Calculated properties

## SiSe2(110) (Ibam)/Bi2O2Se(103) (I4/mmm) interface
r²SCAN+rVV10 results
work of separation: 0.240 J/m²
shortest distance across: 2.70 Å
interface dipole: -0.0723 eV

## eta-Ti3N2 [No. 166], partner: GaN(10-10), face: (0 1 8)
r²SCAN+rVV10 with HSE06's edges results
Schottky barrier for electrons against GaN(10−10) by r2SCAN+rVV10 with HSE06's edges: 1.32 eV
Schottky barrier for holes against GaN(10−10) by r2SCAN+rVV10 with HSE06's edges: 1.92 eV

## cubic Fe3Si [No. 225]
r²SCAN results
shear modulus: 50 GPa
Young's modulus: 137 GPa
expt.: shear modulus = 88 GPa (experimental value quoted from Rausch and Kayser), Young's modulus = 200 GPa (polycrystal, 293 K, flexural resonance)

## interface between Mo(110) and YVO4(100) (zircon structure)
r²SCAN+rVV10 results
spacing: 1.30 Å

## CuInSe2(101) (I-42d)/CdS(10-10) (P6_3mc) interface
r²SCAN+rVV10 results
work of separation: 0.625 J/m²
shortest distance across: 2.56 Å
interface dipole: 0.0681 eV

## LiF(100) (Fm-3m)/Bi2TeO6(110) (Cmce) heterostructure, fit 2
r²SCAN+rVV10 with HSE06 band edges results
valence offset (film less substrate): -2.24 eV
conduction offset (film less substrate): 6.65 eV

## R-3 CaPtF6(11-20) on Fm-3m PbS(100)
r²SCAN+rVV10 with HSE06 band edges results
valence offset (film less substrate): -3.80 eV
conduction offset (film less substrate): 0.403 eV

## Pd(110) (Fm-3m)/Pd3B(001) (Pnma) interface, fit 2
r²SCAN+rVV10 results
work of separation: 3.33 J/m²
shortest distance across: 2.03 Å
contact potential: -0.0555 eV

## CaO2H2(0001) (P-3m1)/SrMg2N2(0001) (P-3m1) interface
r²SCAN+rVV10 results
work of separation: 1.73 J/m²
shortest distance across: 1.03 Å
interface dipole: -0.445 eV

## orthorhombic Mg2Zn2InNS4 [No. 29]
r²SCAN results
density: 3.67 g/cm³
cohesive energy: 3.56 eV/atom

## TiN(100) (Fm-3m)/NiSi2(110) (Fm-3m) interface
r²SCAN+rVV10 results
work of separation: 1.50 J/m²
shortest distance across: 2.72 Å
contact potential: -1.83 eV

## MgO(100) (Fm-3m)/SrAgP(10-10) (P6_3/mmc) heterostructure
r²SCAN+rVV10 with HSE06 band edges results
valence offset (film less substrate): -3.43 eV
conduction offset (film less substrate): 2.32 eV

## tetragonal ordered ZnTe0.25S0.75 [No. 121], start: r²SCAN
GW (G0W0@r²SCAN) results
computed band gap: 3.0 eV

## interface between Os(0001) and C-terminated WC(0001) (tungsten carbide structure)
r²SCAN+rVV10 results
work of separation: 6.42 J/m²
work of adhesion (at most twice the metal's surface energy): 6.42 J/m²
contact angle: 40.3 degrees
spacing: 1.46 Å

## Zn0.375Cd0.625Se/ZnSe0.5Te0.5 on InP(001)
HSE06 + SOC results
electron barrier from the first layer into the second: 0.834 eV
hole barrier from the first layer into the second: -0.514 eV
computed first layer's gap: 1.62 eV
computed second layer's gap: 1.94 eV

## ZrN(100)/1L SnO contact
r²SCAN+rVV10 results
unrelaxed work of separation: 0.799 J/m²
spacing: 3.04 Å
work function of the contact: 2.28 eV
change of vacuum level on adding the sheet: 0.981 eV